Computed values

We ran GGA-PBEsol on tetragonal Ge2Ti2VZr (space group P4mm) and found that its volume is 16.2 Å³ per atom. When monoclinic AgTe2 (space group C2/c) is calculated with r2SCAN meta-GGA, the volume is 27.2 Å³ per atom. We ran r2SCAN meta-GGA on stannite Cu2SiTe4Zn and found that its volume is 26.6 Å³ per atom. We ran PET-OMAD-S (machine-learned potential) on tetragonal LaPtSi3 (space group I4mm) and found that its volume is 17.8 Å³ per atom. When rhombohedral H2HfSe (space group R3m) is calculated with GGA-PBEsol, the volume is 11.7 Å³ per atom. We ran PET-OMat-S (machine-learned potential) on orthorhombic GaHf4InNb4 (space group Cmmm) and found that its volume is 19.9 Å³ per atom. When B3 BeS is calculated with AFQMC, the volume is 14.3 Å³ per atom. When LiCd2AlSe4 (space group I-4) (at 2 GPa) is calculated with GGA-PBEsol, the volume is 24.2 Å³ per atom. When ZrSe (space group P4/nmm) is calculated with optB88-vdW, the volume is 21.1 Å³ per atom. When orthorhombic Hf3Ir6LiMg2 (space group Immm) is calculated with GGA-PBEsol, the volume is 15.5 Å³ per atom. We ran r2SCAN meta-GGA on monoclinic Be3SeTe3Zn (space group Pm) (biaxially strained by +1% in the (100) plane) and found that its volume is 23.1 Å³ per atom. We ran GGA-PBEsol on trigonal Hg3SSe2 (space group P3m1) (-1.6% [11-20] uniaxial strain) and found that its volume is 27.5 Å³ per atom. When inverse Heusler CoFe2Ge is calculated with AM05, the volume is 11.1 Å³ per atom. When rhombohedral AsCuSiTe (space group R3m) is calculated with TM, the volume is 22.9 Å³ per atom. We ran vdW-DF2 on WCo (space group Pmma) and found that its volume is 14.0 Å³ per atom. When hexagonal Al3CoLa3Si2 (space group P-62m) is calculated with HSE06 hybrid DFT, the volume is 21.4 Å³ per atom. When PtPd5 (space group P-6m2) is calculated with EAM (force field), the volume is 14.8 Å³ per atom. When Cu2Al2Te3Se (space group C2) is calculated with DFT-LDA, the volume is 25.0 Å³ per atom. When tetragonal CdO2Rb2 (space group I4/mmm) is calculated with GGA-PBEsol, the volume is 24.0 Å³ per atom. We ran GFN1-xTB (tight binding) on trigonal GeSi2Sn (space group P3m1) (biaxially strained by -2% in the (10-10) plane) and found that its volume is 24.0 Å³ per atom. When cubic AlCTi3 (space group Pm-3m) is calculated with DFT-LDA, the volume is 13.9 Å³ per atom. We ran r2SCAN meta-GGA on Hf4Ru (space group I4/m) and found that its volume is 20.0 Å³ per atom. When rhombohedral GeSi (space group R-3m) (biaxially strained by -0.75% in the (0001) plane) is calculated with WC, the volume is 21.2 Å³ per atom. When Ga4NP3 (space group Pmm2) is calculated with GGA-PBEsol, the volume is 17.6 Å³ per atom. When NaMg2AlS4 (space group I-42m) is calculated with r2SCAN meta-GGA, the volume is 22.6 Å³ per atom. We ran PET-MAD-S 1.6+D3(BJ) (machine-learned potential) on delafossite AgAlO2 (space group R-3m) (+1.6% biaxial strain in the (0001) plane) and found that its volume is 11.2 Å³ per atom. Experimentally, unstrained AgAlO2 (P63/mmc) has a volume of 11.09 Å³/atom (diffraction). We ran GGA-PBEsol on Sn4Pb2SeTe5 (space group P3m1) and found that its volume is 31.0 Å³ per atom. We ran PET-OMat-S (machine-learned potential) on cubic CrRu4Ta3 (space group Im-3m) and found that its volume is 15.5 Å³ per atom. When tetragonal MnRh2Ta (space group P4/mmm) is calculated with GGA-PBEsol, the volume is 13.9 Å³ per atom. We ran r2SCAN meta-GGA on RbRuF6 (space group R-3m) and found that its volume is 16.2 Å³ per atom. We ran r²SCAN+D3(BJ) on BrH phase III (at a pressure of 0.5 GPa) and found that its volume is 20.8 Å³ per atom. In experiments on BrH (Cmc21) at ambient pressure, the volume is 23.36 Å³/atom (diffraction). We ran GGA-PBEsol on orthorhombic Nb5Pd (space group Cmmm) (biaxially strained by +1% in the (010) plane) and found that its volume is 17.1 Å³ per atom.